When C1 Si9 (Cm, #8) is calculated with r²SCAN, the lattice parameter along the a axis is 12.23 angstrom, the b-axis lattice constant is 3.686 angstrom, the unit cell dimension c is 9.070 angstrom, the ρ is 2.471 g cm⁻³, the average nearest-neighbor distance ⟨d_NN⟩ is 2.178 angstrom and the lattice angle β of the conventional cell is 119.5 deg.

We ran PBE+U on Li3 O4 Rb2 V1 (Ibam, #72) and found that its lattice parameter along the a axis is 5.046 angstrom, its b-axis lattice constant is 10.02 angstrom and its unit cell dimension c is 11.57 angstrom.

We ran PBE+D3(BJ) on Mo2 Re1 Se8 W1 (Pmm2, #25) and found that its lattice parameter along the a axis is 3.252 angstrom, its b-axis lattice constant is 12.75 angstrom, its unit cell dimension c is 5.671 angstrom, its ρ is 8.433 g cm⁻³, its average nearest-neighbor distance ⟨d_NN⟩ is 2.519 angstrom and its shortest W nearest-neighbour distance is 2.528 angstrom.

When TiSiO4 (P2) (+2% biaxial strain in the (010) plane) is calculated with GGA-PBE, the lattice parameter along the a axis is 6.043 angstrom, the b-axis lattice constant is 5.340 angstrom, the unit cell dimension c is 9.570 angstrom, the ρ is 2.258 g cm⁻³, the average nearest-neighbor distance ⟨d_NN⟩ is 1.687 angstrom and the shortest Si nearest-neighbour distance is 1.633 angstrom.

We ran GGA-PBEsol on cubic SrRuO₃ (Pm-3m, #221) and found that its lattice parameter along the a axis is 3.905 angstrom, its ρ is 6.599 g cm⁻³ and its average nearest-neighbor distance ⟨d_NN⟩ is 2.114 angstrom. Experiment gives SrRuO3 (orthorhombic, Pnma) a density of 6.484 g/cm³.

When Mn1 Mo1 O4 (Cmmm, #65) ((010) in-plane biaxial strain of +0.5%) is calculated with DFT-LDA, the lattice parameter along the a axis is 6.417 angstrom, the b-axis lattice constant is 6.541 angstrom, the unit cell dimension c is 2.796 angstrom, the ρ is 6.080 g cm⁻³, the average nearest-neighbor distance ⟨d_NN⟩ is 1.887 angstrom and the shortest Mo nearest-neighbour distance is 1.933 angstrom. As measured, unstrained Mn1 Mo1 O4 (C2/m) has a density of 4.05 g/cm³.

We ran GGA-PBE on ordered Ge₀.₅Si₄.₅C (P3m1, #156) ((0001) in-plane biaxial strain of +1.5%) and found that its lattice parameter along the a axis is 3.703 angstrom, its unit cell dimension c is 18.22 angstrom, its ρ is 2.681 g cm⁻³, its average nearest-neighbor distance ⟨d_NN⟩ is 2.176 angstrom, its shortest Ge nearest-neighbour distance is 2.346 angstrom and its maximum first-shell Ge–neighbour separation r_max is 2.413 angstrom.

We ran GGA-PBEsol on Sc5Al2N7 (C2/m) (-1.5% biaxial strain in the (001) plane) and found that its lattice parameter along the a axis is 10.05 angstrom, its b-axis lattice constant is 3.033 angstrom, its unit cell dimension c is 9.413 angstrom, its ρ is 4.388 g cm⁻³, its average nearest-neighbor distance ⟨d_NN⟩ is 2.118 angstrom and its shortest N nearest-neighbour distance is 2.076 angstrom.

When FeCoNi (P3m1) is calculated with GGA-PBEsol, the lattice parameter along the a axis is 2.458 angstrom, the unit cell dimension c is 6.099 angstrom, the ρ is 9.028 g cm⁻³ and the average nearest-neighbor distance ⟨d_NN⟩ is 2.458 angstrom.

When CsCl-type LiAu (Pm-3m, #221) is calculated with GGA-PBEsol, the lattice parameter along the a axis is 3.059 angstrom.

When C3 Nb2 Ta1 (Immm, #71) ((100) in-plane biaxial strain of -2.4%) is calculated with GGA-PBE, the lattice parameter along the a axis is 3.220 angstrom, the b-axis lattice constant is 4.373 angstrom, the unit cell dimension c is 9.282 angstrom, the ρ is 10.23 g cm⁻³, the average nearest-neighbor distance ⟨d_NN⟩ is 2.187 angstrom and the shortest Nb nearest-neighbour distance is 2.187 angstrom.

We ran GGA-PBEsol on ScLuO3 (P3m1) (+2.4% biaxial strain in the (0001) plane) and found that its lattice parameter along the a axis is 3.536 angstrom, its unit cell dimension c is 5.438 angstrom, its ρ is 7.557 g cm⁻³, its average nearest-neighbor distance ⟨d_NN⟩ is 2.150 angstrom, its shortest O nearest-neighbour distance is 2.058 angstrom and its maximum first-shell O–neighbour separation r_max is 2.811 angstrom.

When Ta1 Ti1 W1 (Imma, #74) (uniaxial strain ε = -1.2% along [001]) is calculated with GGA-PBEsol, the lattice parameter along the a axis is 5.167 angstrom, the b-axis lattice constant is 5.293 angstrom, the unit cell dimension c is 7.275 angstrom, the ρ is 13.78 g cm⁻³, the average nearest-neighbor distance ⟨d_NN⟩ is 2.731 angstrom and the shortest Ta nearest-neighbour distance is 3.016 angstrom.

When La2TaNbO8 (C2) (-1.5% biaxial strain in the (100) plane) is calculated with r²SCAN, the lattice parameter along the a axis is 7.250 angstrom, the b-axis lattice constant is 11.32 angstrom, the unit cell dimension c is 5.102 angstrom, the ρ is 6.912 g cm⁻³, the average nearest-neighbor distance ⟨d_NN⟩ is 1.983 angstrom and the shortest Ta nearest-neighbour distance is 1.871 angstrom.

We ran GGA-PBEsol on C2 Si1 W1 (Pmn2₁, #31) ((010) in-plane biaxial strain of +0.75%) and found that its lattice parameter along the a axis is 3.107 angstrom, its b-axis lattice constant is 6.590 angstrom, its unit cell dimension c is 4.523 angstrom, its ρ is 8.462 g cm⁻³, its average nearest-neighbor distance ⟨d_NN⟩ is 1.916 angstrom and its shortest C nearest-neighbour distance is 1.884 angstrom.

We ran GGA-PBEsol on La4Mn3FeSi4 (Pmm2) (+3% biaxial strain in the (001) plane) and found that its lattice parameter along the a axis is 4.155 angstrom, its b-axis lattice constant is 8.267 angstrom, its unit cell dimension c is 6.952 angstrom, its ρ is 6.180 g cm⁻³, its average nearest-neighbor distance ⟨d_NN⟩ is 2.570 angstrom and its shortest La nearest-neighbour distance is 2.980 angstrom.

When Br2 N2 Sr2 Ti1 (I4/mmm, #139) (uniaxial strain ε = +0.8% along [001]) is calculated with GGA-PBEsol, the lattice parameter along the a axis is 4.106 angstrom, the unit cell dimension c is 16.35 angstrom, the ρ is 4.952 g cm⁻³, the average nearest-neighbor distance ⟨d_NN⟩ is 2.431 angstrom, the shortest N nearest-neighbour distance is 2.053 angstrom and the maximum first-shell N–neighbour separation r_max is 2.053 angstrom.

When KLaTiO4 (P4/nmm) (-1.6% biaxial strain in the (001) plane) is calculated with r²SCAN, the lattice parameter along the a axis is 3.777 angstrom, the unit cell dimension c is 13.76 angstrom, the ρ is 4.904 g cm⁻³, the average nearest-neighbor distance ⟨d_NN⟩ is 2.116 angstrom, the shortest La nearest-neighbour distance is 2.367 angstrom and the maximum first-shell La–neighbour separation r_max is 2.719 angstrom. Experimentally, unstrained KLaTiO4 (P4/nmm) has a = 3.841, c = 13.47 Å (298 K, diffraction).

We ran GGA-PBE on Al1 La1 Si1 (I4₁md, #109) ((001) in-plane biaxial strain of +2%) and found that its lattice parameter along the a axis is 4.411 angstrom, its unit cell dimension c is 14.53 angstrom, its ρ is 4.559 g cm⁻³, its average nearest-neighbor distance ⟨d_NN⟩ is 2.714 angstrom, its shortest Al nearest-neighbour distance is 2.445 angstrom and its maximum first-shell Al–neighbour separation r_max is 2.504 angstrom. As measured, unstrained Al1 La1 Si1 (I41md) has a = 4.306, c = 14.664 Å (single crystal, 150 K, single-crystal X-ray diffraction).

When O3 S3 W2 (Cmmm, #65) is calculated with GGA-PBEsol, the lattice parameter along the a axis is 8.471 angstrom, the b-axis lattice constant is 9.336 angstrom, the unit cell dimension c is 3.788 angstrom, the ρ is 5.674 g cm⁻³ and the average nearest-neighbor distance ⟨d_NN⟩ is 2.063 angstrom.

We ran GGA-PBEsol on NaCl-type HoN and found that its lattice parameter along the a axis is 4.780 angstrom, its ρ is 10.88 g cm⁻³ and its average nearest-neighbor distance ⟨d_NN⟩ is 2.390 angstrom. Experiment gives it a = 4.865 Å (powder) and a density of 10.26 g/cm³ (NaCl type).

When PtPd2NiGe4 (Pm) (+0.5% biaxial strain in the (001) plane) is calculated with GGA-PBE, the lattice parameter along the a axis is 5.722 angstrom, the b-axis lattice constant is 3.649 angstrom, the unit cell dimension c is 6.145 angstrom, the ρ is 9.801 g cm⁻³, the average nearest-neighbor distance ⟨d_NN⟩ is 2.471 angstrom and the shortest Pd nearest-neighbour distance is 2.442 angstrom.

When Ge1 Mg4 O8 Si1 (P3m1, #156) (uniaxial strain ε = -0.8% along [0001]) is calculated with r²SCAN, the lattice parameter along the a axis is 5.967 angstrom, the unit cell dimension c is 4.817 angstrom, the ρ is 3.644 g cm⁻³, the average nearest-neighbor distance ⟨d_NN⟩ is 1.799 angstrom, the shortest Si nearest-neighbour distance is 1.621 angstrom and the maximum first-shell Si–neighbour separation r_max is 1.655 angstrom.

We ran GGA-PBE on Ba2 C4 Mn5 (Fmm2, #42) and found that its lattice parameter along the a axis is 5.136 angstrom, its b-axis lattice constant is 10.52 angstrom and its unit cell dimension c is 10.59 angstrom.